First-principles data

crystal  space group  theory  cell volume per atom [A^3/atom]  lab value
Rb2Ti2O5  P4/nmm  r²SCAN  16.4  -
BaRh2B2  Fddd, #70  r²SCAN  16.0  BaRh2B2 (I4/mmm): volume = 17.24 Å³/atom (diffraction)